formula & symmetry & system & method & result & measured \\
\hline
TiVCN & P3m1 & - & PET-OMat-S (machine-learned potential) & bulk modulus 274 GPa & - \\
CaMg2Sb2 & P-3m1 & - & mBJ & calculated band gap 1.17 eV & - \\
HfZrCSi & P4/mmm & - & MACE-MPA-0 (machine-learned potential) & elastic constant C44 68.52 GPa; Poisson's ratio (Hill average) 0.240; longitudinal speed of sound in a polycrystal 5.956 km/s; transverse speed of sound in a polycrystal 3.483 km/s; elastic Debye temperature 454.2 K & - \\
rock-salt LiI & - & -2% [001] uniaxial strain & GGA-PBE & volume 27.4 Å³ per atom & unstrained LiI (Fm-3m): volume 27.00 Å³/atom (diffraction) \\